First-principles data

HSE06 hybrid DFT gives HfTiNb₄O₈N₄ (space group P2₁) a theoretical smallest valence-to-conduction band separation at the same k-point of 3.05 eV, a theoretical electronic band gap Eg with SOC included of 3.00 eV, a ρ_calc of 6.83 g/cc and a formation energy with respect to competing phases of 23 meV atom⁻¹.
r2SCAN meta-GGA gives calcium ferrite-type strontium scandate a theoretical smallest valence-to-conduction band separation at the same k-point of 4.01 eV.
As measured, TlAgS2 (phase not stated) has a band gap of 1.1 eV. HSE06 hybrid DFT gives chalcopyrite TlAgS₂ a theoretical smallest valence-to-conduction band separation at the same k-point of 0.38 eV and a theoretical electronic band gap Eg with SOC included of 0.39 eV.
HSE06+D3 predicts that YSbS₃ (space group Pnma) has a theoretical smallest valence-to-conduction band separation at the same k-point of 1.89 eV, a ρ_calc of 4.73 g/cc and a formation energy with respect to competing phases of 45 meV atom⁻¹.
HSE06 hybrid DFT predicts that YAgO₂ (space group R-3m) has a theoretical smallest valence-to-conduction band separation at the same k-point of 4.36 eV.
HSE06 hybrid DFT predicts that Cd₂In₆Sn₂AsP₉ (space group P1) has a theoretical smallest valence-to-conduction band separation at the same k-point of 1.19 eV.
r2SCAN+U gives Fe2O2(SO4) (space group I4/mcm) a theoretical smallest valence-to-conduction band separation at the same k-point of 1.96 eV.
HSE06 hybrid DFT gives ordered CdAs₀.₅P₀.₅ (space group Pca2₁) a theoretical smallest valence-to-conduction band separation at the same k-point of 1.05 eV, a ρ_calc of 6.03 g/cc and a formation energy with respect to competing phases of 65 meV atom⁻¹.
r2SCAN meta-GGA predicts that CoPtP3S (space group P21) (no spin) has a theoretical smallest valence-to-conduction band separation at the same k-point of 1.04 eV.
Experiment gives MoO3 (orthorhombic alpha-MoO3, Pnma) a smallest direct gap of 3.2 eV (nanostructure, diffuse reflectance spectroscopy). HSE06 hybrid DFT predicts that MoO3 (space group C2/m) has a theoretical smallest valence-to-conduction band separation at the same k-point of 4.48 eV.
r2SCAN meta-GGA predicts that calcium scandate (space group Fd-3m) has a theoretical smallest valence-to-conduction band separation at the same k-point of 4.55 eV.
HSE06 hybrid DFT gives LuAlTeO₆ (space group P312) a theoretical smallest valence-to-conduction band separation at the same k-point of 5.52 eV.
r2SCANh predicts that Cu₄B₉Se₉ (space group P-1) has a theoretical smallest valence-to-conduction band separation at the same k-point of 2.03 eV, a ρ_calc of 3.88 g/cc and a formation energy with respect to competing phases of 4 meV atom⁻¹.
Experiment gives Al0.8In0.2N (alloy, P63mc) a band gap of 4.24 eV (film, along c, 300 K, spectroscopic ellipsometry). HSE06 hybrid DFT predicts that InAl4N5 (space group Cmc21) has a theoretical smallest valence-to-conduction band separation at the same k-point of 4.16 eV.
HSE06 hybrid DFT gives CsB₂As₄ (space group I222) a theoretical smallest valence-to-conduction band separation at the same k-point of 1.40 eV, a ρ_calc of 3.63 g/cc and a formation energy with respect to competing phases of 84 meV atom⁻¹.
HSE06 hybrid DFT gives CsGe₂Cl₅ (space group Pmn2₁) a theoretical smallest valence-to-conduction band separation at the same k-point of 3.48 eV and a theoretical electronic band gap Eg with SOC included of 3.47 eV.
HSE06 hybrid DFT predicts that HgI₂Cl (space group P1) has a theoretical smallest valence-to-conduction band separation at the same k-point of 2.72 eV and a theoretical electronic band gap Eg with SOC included of 2.39 eV.
HSE06 hybrid DFT predicts that Ac₂Ti₂O₇ (space group Imma) has a theoretical smallest valence-to-conduction band separation at the same k-point of 4.17 eV.
r2SCAN+U gives Mg₂Ni₃O₈ (space group R-3m) a theoretical smallest valence-to-conduction band separation at the same k-point of 2.00 eV.
HSE06 hybrid DFT gives MgGa₂SiP₄ (space group I-42m) a theoretical smallest valence-to-conduction band separation at the same k-point of 2.20 eV, a ρ_calc of 3.18 g/cc and a formation energy with respect to competing phases of 17 meV atom⁻¹.
HSE06 hybrid DFT gives RbSnGe2As3 (space group Pnma) a theoretical smallest valence-to-conduction band separation at the same k-point of 1.46 eV.
HSE06 hybrid DFT gives Ti₃Po₂O₁₀ (space group P-1) a theoretical smallest valence-to-conduction band separation at the same k-point of 4.24 eV, a theoretical electronic band gap Eg with SOC included of 3.79 eV, a ρ_calc of 6.74 g/cc and a formation energy with respect to competing phases of 36 meV atom⁻¹.
HSE06 hybrid DFT predicts that Cu₃TaTe₃S (space group R3m) has a theoretical smallest valence-to-conduction band separation at the same k-point of 2.41 eV.
HSE06 hybrid DFT gives Gd₅Sc₃O₁₂ (space group P2₁/c) a theoretical smallest valence-to-conduction band separation at the same k-point of 6.01 eV and a theoretical electronic band gap Eg with SOC included of 5.93 eV.
HSE06 hybrid DFT gives Hf₂Ti₃GeO₁₂ (space group Pc) a theoretical smallest valence-to-conduction band separation at the same k-point of 4.81 eV.
r2SCAN meta-GGA predicts that La₃Ti₂Ge₂Si₂N₁₁ (space group Pba2) has a theoretical smallest valence-to-conduction band separation at the same k-point of 2.81 eV.
HSE06+D3 predicts that ordered GaSe₀.₇₅S₀.₂₅ (space group P2/m) has a theoretical smallest valence-to-conduction band separation at the same k-point of 2.40 eV, a ρ_calc of 4.88 g/cc and a formation energy with respect to competing phases of 28 meV atom⁻¹.
HSE06 hybrid DFT predicts that BaMg4SnSb2 (space group R-3m) has a theoretical smallest valence-to-conduction band separation at the same k-point of 1.45 eV, a ρ_calc of 4.14 g/cc and a formation energy with respect to competing phases of -2 meV atom⁻¹.
HSE06 hybrid DFT predicts that Be₄TeO₇ (space group P6₃mc) has a theoretical smallest valence-to-conduction band separation at the same k-point of 4.65 eV and a theoretical electronic band gap Eg with SOC included of 4.66 eV.
HSE06 hybrid DFT predicts that ZnInVO₄F₂ (space group Pna2₁) has a theoretical smallest valence-to-conduction band separation at the same k-point of 4.73 eV, a ρ_calc of 4.82 g/cc and a formation energy with respect to competing phases of 16 meV atom⁻¹.
HSE06 hybrid DFT gives CaHfSi₂O₇ (space group C2) a theoretical smallest valence-to-conduction band separation at the same k-point of 6.95 eV.
HSE06 hybrid DFT predicts that lithium cyanamide (space group I4/mmm) has a theoretical smallest valence-to-conduction band separation at the same k-point of 4.89 eV.